{"formula": "KIO2F2", "sg": "#29", "xc": "DFT-PBEsol", "mean atomic volume [A^3/atom]": 17.3, "measured": "volume = 17.53 Å³/atom (diffraction)"}
{"formula": "Ti5C2N3", "sg": "#71", "xc": "DFT-r2SCAN", "mean atomic volume [A^3/atom]": 9.7}
{"formula": "RhNiSiGe3", "sg": "Cm", "xc": "MACE-MPA-0 (machine-learned potential)", "mean atomic volume [A^3/atom]": 16.1}
{"formula": "Ni-Pd-Al compound NiPd7Al8", "sg": "#146", "xc": "DFT-PBEsol", "mean atomic volume [A^3/atom]": 14.0}
{"formula": "Pd-Pt-Cu compound Pd5PtCu4", "sg": "#10", "xc": "EAM (force field)", "mean atomic volume [A^3/atom]": 13.8}
{"formula": "MgAu8Ga2", "sg": "C2/m", "xc": "DFT-PBEsol", "mean atomic volume [A^3/atom]": 16.8}
{"formula": "Zr-Zn-In compound Zr3Zn4In2", "sg": "#12", "xc": "PET-OMat-S (machine-learned potential)", "mean atomic volume [A^3/atom]": 19.1}
{"formula": "Co4Hf6Si3Ge3", "sg": "#38", "xc": "DFT-r2SCAN", "mean atomic volume [A^3/atom]": 15.4}
{"formula": "Zn3MgSe2Te2", "sg": "#35", "xc": "PBEsol+D3", "mean atomic volume [A^3/atom]": 26.1}
{"formula": "tantalum selenide Ta3Se4", "sg": "#176", "xc": "DFT-PBEsol", "mean atomic volume [A^3/atom]": 21.1}
{"formula": "Zr-Ti-Cu-Ag compound Zr4Ti4CuAg3", "sg": "#107", "xc": "PET-OMat-S (machine-learned potential)", "mean atomic volume [A^3/atom]": 18.9}
{"formula": "Mn6SiGeC2", "sg": "#121", "xc": "DFT-HSE06", "remark": "doubtful", "mean atomic volume [A^3/atom]": 14.1}
{"formula": "Cs2RbKCd4Sb2As2", "sg": "P1", "xc": "DFT-r2SCAN", "mean atomic volume [A^3/atom]": 33.3}
{"formula": "NaHS", "sg": "#160", "xc": "PET-MAD-S 1.6 (machine-learned potential)", "mean atomic volume [A^3/atom]": 16.9}
{"formula": "V3Se3S", "sg": "#8", "xc": "MACE-MPA-0 (machine-learned potential)", "remark": "doubtful: it relaxed to a cell whose proportions differ from the given one's by over 8%", "mean atomic volume [A^3/atom]": 17.6}
{"formula": "gallium indium nitride GaIn2N3", "sg": "#44", "xc": "DFT-r2SCAN", "mean atomic volume [A^3/atom]": 14.1}
{"formula": "Sc-Hf-Al compound Sc4HfAl2", "sg": "#166", "xc": "DFT-PBEsol", "mean atomic volume [A^3/atom]": 20.8}
{"formula": "Ca2MgAsBi", "sg": "#36", "xc": "DFT-PBEsol", "mean atomic volume [A^3/atom]": 28.0}
{"formula": "NaCuBrI", "sg": "P3m1", "xc": "DFT-HSE06", "mean atomic volume [A^3/atom]": 31.9}
{"formula": "Mg-Rh-Al compound Mg2Rh2Al", "sg": "#127", "xc": "DFT-r2SCAN", "mean atomic volume [A^3/atom]": 16.4}
{"formula": "Ca2MgZnN", "sg": "P4/mmm", "xc": "DFT-HSE06", "mean atomic volume [A^3/atom]": 20.7}
{"formula": "Y-Ni-Al-Tl compound Y2Ni6Al3Tl", "sg": "#12", "xc": "DFT-PBEsol", "mean atomic volume [A^3/atom]": 15.2}
{"formula": "NbTaAs2Se2", "sg": "#15", "xc": "DFT-r2SCAN", "mean atomic volume [A^3/atom]": 19.0}
{"formula": "Cu5Au3In", "sg": "Imm2", "xc": "DFT-r2SCAN", "mean atomic volume [A^3/atom]": 14.7}
{"formula": "Sn2FeSrBa2O9", "sg": "#156", "xc": "DFT-PBEsol", "mean atomic volume [A^3/atom]": 13.1}
{"formula": "YHBrI", "sg": "#160", "xc": "rev-vdW-DF2", "mean atomic volume [A^3/atom]": 24.1}
{"formula": "Mg5Se2S2Te", "sg": "Cm", "xc": "DFT-r2SCAN", "mean atomic volume [A^3/atom]": 20.4}
{"formula": "Na3HClF", "sg": "#12", "xc": "DFT-PBEsol", "mean atomic volume [A^3/atom]": 16.5}
{"formula": "Ca-Ta-Ni-Pd compound Ca2Ta2NiPd11", "sg": "#139", "xc": "DFT-PBEsol", "mean atomic volume [A^3/atom]": 15.5}
{"formula": "Pb3TeO4I2", "sg": "#38", "xc": "SevenNet-0 (machine-learned potential)", "mean atomic volume [A^3/atom]": 23.6}
{"formula": "MnPd3Pt2", "sg": "C2", "xc": "PET-OMat-S (machine-learned potential)", "remark": "not the ground state", "mean atomic volume [A^3/atom]": 15.1}
{"formula": "strontium copper oxide Sr2Cu3O5", "sg": "#65", "xc": "DFT-r2SCAN", "mean atomic volume [A^3/atom]": 13.2}